Simulation summary

| compound | symmetry | case | experiment | method | cell volume per atom [Å³/atom] |
|---|---|---|---|---|---|
| Ag3AsS3 | No. 161 | - | volume 21.03 Å³/atom (300 K, diffraction) | DFT-PBE | 23 |
| Li4SrSe2I2 | No. 123 | uniaxially strained by +1% along [110] | - | DFT-PBEsol | 28 |
| TlTaS3 | No. 62 | uniaxially strained by +1.5% along [100] | unstrained TlTaS3 (Pnma): volume 22.97 Å³/atom (diffraction) | DFT-r2SCAN | 24 |
| YRe2SiC | No. 63 | (001) plane strained biaxially by -1% | - | DFT-PBE | 15 |